1. Sc3CuS3Te2 (P-62m, #189): DFT-PBE a-axis length 9.099 Å, c-axis length 4.159 Å, mass per unit volume 3.061 g/cm³, average nearest-neighbor distance 2.424 Å
2. Cu2ScAlO4 (P2/m): DFT-PBE formation energy per atom -2.18 eV/atom
3. wurtzite InAs (P63mc): DFT-PBEsol second-order elastic constant C44 21.34 GPa, VRH Poisson's ratio 0.298, empirical Vickers hardness estimate 3.894 GPa, polycrystalline P-wave velocity 4.011 km/s, polycrystalline shear wave velocity 2.150 km/s, Debye temperature from elastic constants 234.7 K; vs measured: InAs (F-43m): Poisson's ratio 0.28 (polycrystal), longitudinal speed of sound 4.2 km/s, transverse speed of sound 2.35 km/s; InAs (sphalerite, F-43m): Vickers hardness 3.3 GPa; InAs (zinc blende, F-43m): Debye temperature 247 K
4. TiN (Fm-3m), on the lattice of ZrN: RPBE+SOC density of electronic states g(E) within roughly 0.2 eV on either side of the Fermi level 0.627 states/eV per atom, average v_F 5.146 10⁵ m/s, Hill-averaged shear modulus G_H 71.40 GPa, isotropic Young's modulus in the Voigt–Reuss–Hill (VRH) scheme 164.5 GPa, second-order elastic constant C11 122.7 GPa, second-order elastic constant C12 56.91 GPa; vs measured: unstrained TiN (NaCl type, Fm-3m): Young's modulus 390 GPa; unstrained TiN (cubic, Fm-3m): shear modulus 192 GPa
5. TaSi3C3Sn (R3m): vdW-DF-cx calculated bandgap 0.00 eV
6. rock-salt RbCl (Fm-3m, #225), at 1.5 GPa: DFT-PBE (remark: without LO-TO splitting) top zone-centre optical mode 126 cm⁻¹; vs measured: RbCl (Fm-3m): highest zone-centre phonon 118 cm⁻¹ (film, far-infrared transmission)
7. β-NaFeO2-type ZnGeN2, -3% biaxial strain parallel to (001): PET-OMat-S (machine-learned potential) E(ε) − E(0) 26.05 meV per atom, mean in-plane stress σ_∥ (positive = tensile) -12.41 GPa
8. MnFeRh2 (P4/mmm, #123): optB86b-vdW calculated bandgap 0.00 eV
9. ordered Al0.5Ga0.5P (P3m1, #156), +2% biaxial strain parallel to (0001): DFT-PBE hole effective mass (harmonic mean over directions) 0.276 m₀, E(ε) − E(0) 8.576 meV per atom, mean in-plane stress σ_∥ (positive = tensile) 3.407 GPa
10. GeSb2Se4, 2D slab: DFT-PBEsol (remark: doubtful: the gap is so narrow that the bands may be crossed or inverted) calculated bandgap 0.04 eV
11. CoWP (Pnma, #62), +1.5% biaxial strain parallel to (001): DFT-PBE density of electronic states g(E) within roughly 0.4 eV on either side of the Fermi level 0.625 states/eV per atom, E(ε) − E(0) 7.202 meV per atom, mean in-plane stress σ_∥ (positive = tensile) 6.384 GPa
12. Bi6SSe4Te4, 2D slab: LAK calculated minimum vertical band gap 1.675 eV
13. fcc Co: DFT-PBE atomic volume 10.8 Å^3/atom; vs measured: volume 11.13 Å³/atom (291 K, diffraction)
14. Ni12CdAl3 (P4/mmm, #123): DFT-PBEsol (remark: doubtful: it includes the strain energy of another functional's geometry) formation energy per atom -0.29 eV/atom
15. Pb2SnTiO6 (I4/m, #87): PET-MAD-S 1.6 (machine-learned potential) atomic volume 12.8 Å^3/atom
16. ErAl2 (Fd-3m): DFT-PBE magnetization M 0.85 Bohr magnetons per atom; vs measured: saturation moment per atom 2.37 μB (C15)
17. NaCaFeF6 (P-31c, #163): PBE+U magnetization M 0.56 Bohr magnetons per atom
18. MgZn3O4 (Amm2): DFT-PBEsol atomic volume 11.8 Å^3/atom
19. TaNb2C3 (Immm, #71), -2% biaxial strain parallel to (001): DFT-PBE density of electronic states g(E) within roughly 0.2 eV on either side of the Fermi level 0.317 states/eV per atom
20. MnFe2Ni9 (Cmmm), at 9 GPa: MACE-MPA-0 (machine-learned potential) atomic volume 10.8 Å^3/atom
21. InTaC2 (P63mc, #186): GW (G0W0@PBE) calculated bandgap 0.96 eV
22. L12 Pt3Ga (Pm-3m): DFT (r2SCAN) formation energy per atom -0.46 eV/atom; vs measured: formation enthalpy -165 kJ/mol (powder, direct synthesis calorimetry at 1373 K)
23. wurtzite HgTe: revPBE+D3 atomic volume 35.2 Å^3/atom; vs measured: HgTe (F-43m): volume 33.85 Å³/atom (diffraction)
24. SrPbTi2O6 (Imm2, #44), -1.5% axial strain in the [001] direction: DFT-PBE a-axis length 5.635 Å, cell length b 7.875 Å, c-axis length 5.634 Å, mass per unit volume 6.463 g/cm³, average nearest-neighbor distance 2.022 Å, shortest Pb–X distance (X in the first shell) 2.510 Å
25. Ge2SSe, sheet, -2.4% biaxial strain in its plane: DFT (LDA) (remark: doubtful) CBM depth below vacuum 3.67 eV
26. HfSi3C2Ge2 (Pm, #6): DFT (r2SCAN) (remark: doubtful: it includes the strain energy of another functional's geometry) formation energy per atom 0.01 eV/atom
27. rock-salt MgS, at 2.5 GPa: PBEsol+D3(BJ)-ATM average high-frequency dielectric constant 5.548, mean long-wavelength refractive index 2.355, n_e − n_o 0.000; vs measured: MgS (halite structure, Fm-3m) at ambient pressure: refractive index 2.27 (at 589 nm); MgS (rock salt, Fm-3m) at ambient pressure: electronic permittivity 5.1
28. anatase HfO2: DFT (LDA) (remark: doubtful) hole effective mass (harmonic mean over directions) 1.077 m₀
29. ordered CdS0.4Se0.6 (C2/m, #12): DFT-PBEsol density of electronic states g(E) within roughly 0.2 eV on either side of the Fermi level 0.132 states/eV per atom
30. B33 CuZr, -3% biaxial strain parallel to (100): MS2 density of electronic states g(E) within roughly 0.2 eV on either side of the Fermi level 1.086 states/eV per atom, average v_F 2.473 10⁵ m/s
31. BaSnCO (P3m1, #156): DFT (LDA) (remark: doubtful: the gap is so narrow that the bands may be crossed or inverted) calculated bandgap 0.03 eV
32. W3MoS4Se4 (Cm, #8), -1.6% biaxial strain parallel to (100): GFN1-xTB (tight binding) (remark: doubtful) hole effective mass (harmonic mean over directions) 0.955 m₀